Compound & Symmetry & System & Functional & Remark & Result & expt. \\
\hline
Sn₂LaKO₆ & P4/mmm & at 2.5 GPa & GGA-PBE & - & cell length a 4.071 Å; c-axis lattice parameter 8.217 Å; volumetric mass density 6.237 g cm⁻³; avg. NN distance r_NN 2.197 Å; smallest first-neighbour distance of oxygen 2.020 Å; longest O bond length in the first coordination shell 2.089 Å & - \\
VWS₂Se₂ & P3m1 & - & PBE+D3(BJ) & - & volumetric mass density 6.956 g cm⁻³; avg. NN distance r_NN 2.418 Å; cell length a 3.215 Å; c-axis lattice parameter 12.19 Å; average W-site bond length (6 nearest neighbors) 2.471 Å & - \\
rutile TiO2 & P42/mnm & +0.75% biaxial strain in the (100) plane & GGA-PBEsol & - & strain energy per atom 1.054 meV/atom; half-trace of the in-plane stress tensor (compression negative) 2.386 GPa & - \\
WO2 & - & sheet & PBE0@PBE & - & IP 7.10 eV & - \\
Ni₃Pt₃Si₂ & Pmmm & - & r²SCAN & doubtful: it includes the strain energy of another functional's geometry & formation energy from the elements -0.41 eV/atom & - \\
MnCo & P4/mmm & -1% biaxial strain in the (110) plane & GGA-PBE & - & N(E_F) 1.011 states/eV per atom; average electron speed at the Fermi level 3.857 10⁵ m/s; spin polarization near E_F 40.93 %; largest on-site spin moment 1.014 μB & - \\
TaWMo2As4 & P-6m2 & - & WC & - & volume 20.3 Å³/atom & - \\
Sn₃MoS₈ & R3̄m & - & r²SCAN & not the ground state & net magnetic moment μ 0.17 μB/atom & - \\
NiCoFe & P3m1 & -1% uniaxial strain along [0001] & DFT-LDA & - & density of states within about 0.2 eV of the Fermi energy 1.389 states/eV per atom; average electron speed at the Fermi level 2.290 10⁵ m/s; spin polarization near E_F -46.86 %; largest on-site spin moment 2.294 μB & - \\
alpha-gallium oxide & R3̄c & -1.5% biaxial strain in the (11-20) plane, other dimensions held & GGA-PBE & - & avg. NN distance r_NN 1.931 Å; smallest first-neighbour distance of gallium 1.929 Å; longest Ga bond length in the first coordination shell 2.098 Å & - \\
Mg₃FeS₈ & R3̄ & -3% biaxial strain in the (11-20) plane & GGA-PBEsol & - & volume 16.2 Å³/atom & - \\
WTiGe & P6̄2m & +1% biaxial strain in the (11-20) plane, other dimensions held & GGA-PBEsol & - & computed band gap E_g 0.00 eV & - \\
GaB₃N₃P & Pmm2 & - & GFN1-xTB (tight binding) & - & volume 12.0 Å³/atom & - \\
In₂TaScAs₂ & F222 & +2.25% biaxial strain in the (001) plane & SevenNet-l3i5 (machine-learned potential) & - & volume 20.2 Å³/atom & - \\
TiSnBa₂O₆ & P4/mmm & +1% uniaxial strain along [100] & GGA-PBE & - & volume 14.2 Å³/atom & - \\
Na4MgAu & I422 & +3% biaxial strain in the (110) plane & GGA-PBEsol & - & density of states within about 0.2 eV of the Fermi energy 0.404 states/eV per atom; strain energy per atom 5.736 meV/atom; half-trace of the in-plane stress tensor (compression negative) 1.225 GPa & - \\
t-zirconia & - & +2% uniaxial strain along [110], other dimensions held & GLLB-SC & - & computed smallest valence-to-conduction band gap at the same k-point 7.069 eV & ZrO2 (tetragonal, P42/nmc): smallest direct gap = 5.87 eV (film, nanostructure, 5 nm layers in Al2O3 nanolaminate, Al2O3 absorption subtracted, optical transmission and reflection) \\
CuPt-ordered AlGaAs₂ & - & - & DFT-LDA & - & single-crystal elastic constant C33 151.0 GPa; single-crystal elastic constant C44 35.13 GPa & - \\
CsMnSb & P4/nmm & - & GGA-PBEsol & - & cell length a 4.577 Å; volumetric mass density 5.436 g cm⁻³; avg. NN distance r_NN 3.033 Å & a = 4.762 Å (powder, 10 K, neutron diffraction) \\
Ge₃Si & C2/m & -0.8% biaxial strain in the (100) plane & PET-OMAD-S (machine-learned potential) & - & lowest ω_opt(Γ) (< 0 if imaginary) 79.01 1/cm & - \\
Cd₂Ca₂SbAsI₂ & Fmm2 & +2.4% shear strain between [001] and [100] & GGA-PBE & - & strain energy per atom 0.289 meV/atom; shear stress τ 0.100 GPa & - \\
Pb3HfTi2O9 & P4/mmm & - & GGA-PBE & - & conduction-band effective mass 0.75 mₑ & - \\
Sr₂CP₂Cl₂ & C2/m & -2% biaxial strain in the (001) plane & GGA-PBE & - & volume 27.2 Å³/atom & - \\
Sn₃Ge₃N₈ & Imm2 & - & MACE-MPA-0+D3(BJ) (machine-learned potential) & - & shear modulus (VRH average) 99.50 GPa; Young's modulus (Voigt–Reuss–Hill average) 256.4 GPa; Poisson's ratio (Voigt–Reuss–Hill average) 0.289; Vickers hardness (empirical model) 15.02 GPa; longitudinal wave velocity of the polycrystalline aggregate 6.913 km s⁻¹; polycrystalline transverse sound velocity 3.768 km s⁻¹ & - \\